compound & symmetry & system & theory & remark & result & experimental value \\
\hline
ditungsten nitride & No. 194 & +4.5% equibiaxial strain in (10$\bar{1}$0) & PET-MAD-S 1.6 (machine-learned potential) & - & volume 12.7 Å³ per atom & - \\
purple plague (AuAl$_2$) & - & -1% equibiaxial strain in (111) & EAM (force field) & without LO-TO splitting & highest zone-center phonon frequency 197 cm⁻¹ & - \\
MoAl5 & Amm2 & - & EAM (force field) & - & volume 17.1 Å³ per atom & MoAl5 (R-3c): volume = 15.47 Å³/atom (diffraction) \\
PbSi$_2$CGe$_2$ & No. 44 & - & HSE06 & - & theoretical band gap 0.00 eV & - \\
Co$_2$CuAl & No. 139 & - & PBEsol & - & density of states within about 0.2 eV of the Fermi level 1.389 states/eV per atom; mean Fermi velocity 2.170 10⁵ m/s; spin polarisation near the Fermi level -71.81 %; shear modulus (Hill average) 62.35 GPa; Young's modulus (Hill average) 168.0 GPa; elastic constant C11 250.3 GPa & - \\
B19 TiPd & No. 51 & +1.2% equibiaxial strain in (100) & HSE06 & - & volume 15.6 Å³ per atom & unstrained TiPd (Pm-3m): volume = 16.08 Å³/atom (diffraction) \\
LaInSe$_2$ & No. 166 & - & PBEsol & - & long-wavelength refractive index (mean over directions) 3.043 & - \\
Sc$_4$In$_3$N$_7$ & No. 71 & - & r2SCAN & - & mean electron effective mass 0.51 electron masses & - \\
SrAuSb & No. 38 & - & SOGGA11 & - & density of states within about 0.4 eV of the Fermi level 0.253 states/eV per atom & - \\
α-quartz germanium oxide & No. 152 & under uniaxial strain of -0.8% in the [1$\bar{1}$00] direction & PBEsol & - & volume 13.6 Å³ per atom & unstrained GeO2 (P3121): volume = 13.54 Å³/atom (298 K, diffraction) \\
InGa$_3$N$_4$ & No. 160 & [1$\bar{1}$00]–[11$\bar{2}$0] shear strain: +2.25% & r2SCAN & - & lowest optical phonon at the zone centre (negative if imaginary) 75.84 cm⁻¹ & - \\
SrPbCu$_4$O$_4$ & No. 119 & - & r2SCAN+rVV10 & - & hole mass (harmonic mean over directions) 0.846 m_e & - \\
vanadium diphosphide & No. 12 & under uniaxial strain of +1.6% in the [001] direction & r2SCAN & - & density of states within about 0.2 eV of the Fermi level 0.150 states/eV per atom; energy relative to the unstrained cell 3.459 meV/atom; uniaxial stress, positive in tension 4.971 GPa & - \\
Zn$_2$TiSe$_2$S$_2$ & No. 42 & - & r2SCAN & - & lowest optical phonon at the zone centre (negative if imaginary) 68.20 cm⁻¹ & - \\
zinc hexafluorostannate & No. 225 & - & MS1 & - & formation energy -2.38 eV per atom & - \\
B$_7$N$_4$P$_3$ & No. 119 & - & PET-OMat-S (machine-learned potential) & - & bulk modulus 239 GPa & - \\
BaPBiO$_6$ & No. 149 & at the lattice parameters of BaVBiO$_6$ & r2SCAN+D3(BJ)-ATM & doubtful & static dielectric constant 14.5 & - \\
LuScB$_2$O$_6$ & No. 148 & under uniaxial strain of -1% in the [0001] direction & PBEsol & - & volume 10.5 Å³ per atom & - \\
post-perovskite calcium tin oxide & - & - & PBEsol & - & lowest optical phonon at the zone centre (negative if imaginary) 84.97 cm⁻¹; mean electronic relative permittivity 4.338; long-wavelength refractive index (mean over directions) 2.083 & - \\
Be2SSe & P-4m2 & - & r2SCAN & - & lattice constant a 3.551 Å; lattice constant c 5.018 Å; density 3.388 g/cm³; mean distance to the nearest neighbour 2.155 Å; shortest distance from Be to its first shell of neighbours 2.136 Å; longest distance from Be to its first shell of neighbours 2.213 Å & - \\
CdI2-type tin(IV) selenide & - & under uniaxial strain of +3% in the [11$\bar{2}$0] direction & r2SCAN+D3(BJ) & without LO-TO splitting & highest zone-center phonon frequency 246 cm⁻¹ & - \\
Sc2Hf2O7 & Fd-3m & - & SevenNet-l3i5 (machine-learned potential) & - & lowest optical phonon at the zone centre (negative if imaginary) -156.2 cm⁻¹ & - \\
yttrium sesquiselenide & No. 167 & - & PET-MAD-S 1.6 (machine-learned potential) & - & elastic constant C44 25.65 GPa; Poisson's ratio (Hill average) 0.341; longitudinal speed of sound in a polycrystal 4.350 km/s; transverse speed of sound in a polycrystal 2.138 km/s; elastic Debye temperature 232.8 K & - \\
cadmium(II) sulfide & No. 136 & - & PBEsol & - & theoretical smallest direct gap 1.138 eV & CdS (hexagonal, P63mc): band gap = 2.42 eV \\
ScIn$_2$AlN$_4$ & No. 166 & at p = 8 GPa & r2SCAN & without LO-TO splitting & highest zone-center phonon frequency 690 cm⁻¹ & - \\
Y3AgZn3Si2 & P-62m & - & r2SCAN & - & formation energy -0.63 eV per atom & - \\
CoPdNi$_2$ & No. 160 & +2.4% biaxial strain in (0001), no Poisson relaxation & PBEsol & without LO-TO splitting & highest zone-center phonon frequency 288 cm⁻¹ & - \\
Hf$_2$SSe$_3$ & No. 12 & - & r2SCAN+D3(BJ) & - & theoretical smallest direct gap 0.904 eV & Hf2SSe3 (alloy, P-3m1): band gap = 1.35 eV (300 K, optical absorption edge) \\
Ti$_4$W & No. 87 & - & optB88-vdW & - & formation energy 0.02 eV per atom & - \\
Ga$_2$AlP$_2$As & No. 8 & under uniaxial strain of +1.6% in the [100] direction & r2SCAN & - & lowest optical phonon at the zone centre (negative if imaginary) 70.20 cm⁻¹; mean electronic relative permittivity 9.225; long-wavelength refractive index (mean over directions) 3.037 & - \\
AgPbCl$_3$ & No. 6 & - & SevenNet-0 (machine-learned potential) & - & shear modulus (Hill average) 2.64 GPa; Young's modulus (Hill average) 7.49 GPa; Poisson's ratio (Hill average) 0.417; longitudinal speed of sound in a polycrystal 2.127 km/s; transverse speed of sound in a polycrystal 0.801 km/s; elastic Debye temperature 83.55 K & - \\
NaTlCu2Te2 & P-3m1 & - & PBEsol & - & mean electron effective mass 0.34 electron masses & - \\